DFT results

Al2NP in Pmn21
functional: HSEsol
calculated bandgap energy: 0.95 eV

(10$\bar{1}$0)-oriented wurtzite LiI surface, d$_{slab}$ = 7.9 Å
functional: DFT (PBE)
calculated bandgap energy: 4.48 eV
experimental value: LiI (P63mc): optical gap = 6.12 eV (film, exciton spectrum)

(11$\bar{2}$0)-oriented AgBiS$_2$ surface in R$\bar{3}$m, d$_{slab}$ = 8.3 Å
functional: hybrid DFT (HSE06)
calculated bandgap energy: 2.48 eV
experimental value: bulk AgBiS2 (phase not stated): band gap = 0.9 eV (reflectivity)

CaB6 in Pm-3m, (110) surface, 5.9 Å film
functional: DFT (PBEsol)
calculated bandgap energy: 0.00 eV
experimental value: bulk CaB6 (Pm-3m): band gap = 1.0 eV

Cd$_2$SnO$_4$, (010) film, t ≈ 10 Å, outermost Cd atoms replaced with Mg
functional: HSE06@PBE
calculated bandgap energy: 2.71 eV

Ag$_2$CuAl$_2$, (001) film, thickness ≈ 9 Å, indexed as {110} in the underlying tetragonal cell
functional: DFT (PBE)
calculated bandgap energy: 0.00 eV

rock-salt RbCl in Fm$\bar{3}$m
functional: r²SCAN+D3(BJ)
calculated bandgap energy: 5.66 eV
experimental value: band gap = 8.2 eV (rocksalt, 80 K, direct, Γ15(3/2)-Γ1 interband threshold, optical absorption)

YSc$_2$AlN$_4$ in P2/m
functional: mBJ
calculated bandgap energy: 1.23 eV

Ga$_3$AlIn$_2$N$_6$ in P31m
functional: HSE06@PBE
calculated bandgap energy: 2.42 eV

Ba2InTaO6 in P4/mmm
functional: DFT (PBE)
calculated bandgap energy: 0.80 eV

(010)-oriented GaPN$_2$O surface in Cm, d$_{slab}$ = 13.2 Å
functional: DFT (PBEsol)
calculated bandgap energy: 2.87 eV

GeSiO$_4$ in P2$_1$
functional: GLLB-SC
calculated bandgap energy: 7.34 eV